Computed values

DFT (PBEsol) run on UPSe (P4/nmm), +2.4% uniaxial strain along [001], other dimensions held finished: DOS near EF (about ±0.2 eV) = 1.969 states/eV per atom, spin polarization P close to the Fermi level = 81.86 %, maximum atom-resolved spin moment = 1.873 μ_B, strain energy per atom = 4.195 meV/atom, uniaxial stress σ (positive in tension) = 2.682 GPa [observed: unstrained UPSe (P4/nmm): ordered moment 1.35 μB (for U, 4 K, neutron powder diffraction)]